Simulation summary

AgCr2Na3O6 (P6_322, #182) was studied in PBE+U, where its E_form equals -1.52 eV per atom. Within r2SCAN, Hg4Te3Se (P-43m) is found to have an E_form of -0.20 eV per atom. Within revPBE, FeMnO6Sb2 (R3, #146) (remark: not the ground state; doubtful: it includes the strain energy of another functional's geometry) is found to have an E_form of -1.16 eV per atom. O2S2TaY (R-3m, #166) was studied in r2SCAN (remark: doubtful: it includes the strain energy of another functional's geometry), where its E_form equals -2.18 eV per atom. Within PBE, CoMn (P-6m2) (remark: doubtful) is found to have an E_form of 0.03 eV per atom. Within PBEsol, Ir2MoNbO8 (Pm, #6) (remark: doubtful: it includes the strain energy of another functional's geometry) is found to have an E_form of -1.55 eV per atom. Within PET-OMAD-S (machine-learned potential), Ga3Al3PSb5 (P3m1) is found to have an E_form of -0.13 eV per atom. MgSnCTe (R3m) was studied in PET-MAD-S 1.6 (machine-learned potential), where its E_form equals 0.46 eV per atom. Within LAK, HfSnO4 (P-4m2) (remark: doubtful: it includes the strain energy of another functional's geometry) is found to have an E_form of -2.86 eV per atom. Within PBE, Ir3NiSi8 (R-3m, #166) is found to have an E_form of -0.44 eV per atom. Within PET-OMat-S (machine-learned potential), Fe3Mn2 (Fmmm, #69) is found to have an E_form of 0.03 eV per atom. Within PBE, HfTiO4 (C2/m) (C2/m order with 25% unlike pairs) is found to have an E_form of -3.21 eV per atom. In the lab, HfTiO4 (orthorhombic alpha-PbO2 type, disordered, Pbcn) shows a formation enthalpy of -2034 kJ/mol (powder, 298 K, oxide-melt solution calorimetry with tabulated oxide enthalpies). Within PET-OMAD-S (machine-learned potential), Pb3S5TeZn3 (P3m1, #156) is found to have an E_form of -0.44 eV per atom. Cd3Mg2STe4 (Cm, #8) was studied in PBE, where its E_form equals -0.67 eV per atom. O4SiZr (F-43m, #216) was studied in PBEsol, where its E_form equals -3.06 eV per atom. Experimentally, O4SiZr (phase not stated) has a formation enthalpy of -2033.4 kJ/mol (298 K). Within PBE, NbO4P (Cmmm, #65) (remark: doubtful: it includes the strain energy of another functional's geometry) is found to have an E_form of -1.92 eV per atom. Within LDA, a 2D sheet of MoReS4 is found to have an E_form of -0.79 eV per atom. Within PET-MAD-S 1.6 (machine-learned potential), C2Ge2Hf3Pb (Cmm2, #35) is found to have an E_form of 0.07 eV per atom. Within LDA, Pb6Se7Zn (R-3m, #166) (remark: doubtful: it includes the strain energy of another functional's geometry) is found to have an E_form of -0.47 eV per atom. GaInN3Sc (Imm2, #44) was studied in optB88-vdW, where its E_form equals -0.96 eV per atom. In3GaTe2Se2 (P3m1) was studied in r²SCAN+rVV10, where its E_form equals -0.49 eV per atom. Al3As3Ga2P2 (Cm, #8) was studied in PBE (remark: doubtful: it includes the strain energy of another functional's geometry), where its E_form equals -0.45 eV per atom. WNbGe2Si2 (P4mm) was studied in SCAN, where its E_form equals -0.23 eV per atom. Within PBE+D3, SiSe2 (C2) is found to have an E_form of -0.24 eV per atom. In experiments on SiSe2 (Ibam), the formation enthalpy is -180 kJ/mol (298 K, thermochemical tables). Within PBE, Al2BGa2P5 (R3m, #160) is found to have an E_form of -0.34 eV per atom. Within rSCAN, AlInN2 (P3m1, #156) (remark: doubtful: it includes the strain energy of another functional's geometry) is found to have an E_form of -0.74 eV per atom. epsilon-NNb (P63/mmc starting geometry (form 1)) was studied in PBE, where its E_form equals -0.98 eV per atom. As measured, NNb (hexagonal) has a formation enthalpy of -56.8 kcal/mol. Ba2MoNiS6 (Fm-3m, #225) was studied in AM05 (remark: doubtful: it includes the strain energy of another functional's geometry), where its E_form equals -0.89 eV per atom. Within PBE+rVV10L, Re2S7SeW2 (P3m1, #156) (remark: doubtful: it includes the strain energy of another functional's geometry) is found to have an E_form of -0.58 eV per atom. Within vdW-DF-C09, HgO3Zn2 (R3, #146) is found to have an E_form of -1.18 eV per atom. Within PBEsol, Bh CoPt (P-6m2) is found to have an E_form of -0.02 eV per atom. When CoPt (P4/mmm) is measured, the formation enthalpy is -25 kJ/mol (thermochemical compilation). Within WC, AlCo4Fe2In (R-3m, #166) (remark: doubtful: it includes the strain energy of another functional's geometry) is found to have an E_form of -0.12 eV per atom.